DFT results

When MgYAg₂Si₂ (P3̄m1) is calculated with vdW-DF-C09, the N(E) within ~0.2 eV of EF is 0.329 states/eV per atom.

We ran HSE06 on Ti₄ZnInO₂ (P6̄m2) (biaxially strained by +2.4% in the (101̄0) plane) and found that its N(E) within ~0.2 eV of EF is 0.474 states/eV per atom, its E_strain is 13.89 meV per atom and its avg. in-plane stress (+ = tension) is 6.555 GPa.

When NbW₃CN₃ (P6̄m2) is calculated with HSE12, the N(E) within ~0.2 eV of EF is 0.247 states/eV per atom.

We ran LDA on Y2Zn6In (P-3m1) and found that its N(E) within ~0.2 eV of EF is 0.592 states/eV per atom.

We ran WC+SOC on HfTaInAl (P4mm) and found that its N(E) within ~0.2 eV of EF is 0.505 states/eV per atom.

We ran r²SCAN+rVV10 on ZrAlSe (P4/nmm) (on the lattice of ZrGaSe) and found that its N(E) within ~0.2 eV of EF is 0.449 states/eV per atom.

When aluminum (uniaxially strained by -3.6% along [111], zero transverse strain) is calculated with r2SCAN, the N(E) within ~0.2 eV of EF is 0.337 states/eV per atom, the average Fermi velocity is 15.49 10⁵ m/s, the polarization-averaged intraband plasma energy is 12.44 eV, the intraband plasma frequency ωp (E ∥ ab) is 12.62 eV, the intraband plasma energy for polarisation parallel to the c axis is 12.06 eV and the directionally averaged resistivity–mean free path product is 5.368 10⁻¹⁶ Ω m². In experiments on unstrained Al (Fm-3m), the plasma energy is 15.2 eV (from fit of measured dielectric function to free-electron model, optical), the plasma energy is 14.98 eV and the product of resistivity and mean free path is 7.6 10⁻¹⁶ Ω m² (single crystal, by Fuchs' model, residual resistivity against thickness).

We ran WC on palladium (R3̄m) and found that its N(E) within ~0.2 eV of EF is 2.269 states/eV per atom, its average Fermi velocity is 2.329 10⁵ m/s and its energy relative to the face-centred cubic (fcc) structure is 19.12 meV per atom.

When WMnCrAl (F4̄3m) is calculated with PBEsol, the N(E) within ~0.2 eV of EF is 0.794 states/eV per atom, the average Fermi velocity is 2.270 10⁵ m/s, the spin polarisation near the Fermi level is -78.40 %, the modulus of rigidity (Hill average) is 119.3 GPa, the Young's modulus (Voigt–Reuss–Hill average) is 306.5 GPa and the elastic tensor component C11 is 356.7 GPa.

We ran PBEsol on hafnium monosilicide (Fm3̄m) and found that its N(E) within ~0.2 eV of EF is 0.272 states/eV per atom, its average Fermi velocity is 4.458 10⁵ m/s, its polarization-averaged intraband plasma energy is 2.632 eV and its directionally averaged resistivity–mean free path product is 34.95 10⁻¹⁶ Ω m².

When Ti₂ZnSb₃ (P4̄m2) is calculated with PBEsol+SOC, the N(E) within ~0.2 eV of EF is 0.666 states/eV per atom.

We ran PBEsol on Cd₃SeTe₂ (Immm) and found that its N(E) within ~0.2 eV of EF is 0.348 states/eV per atom.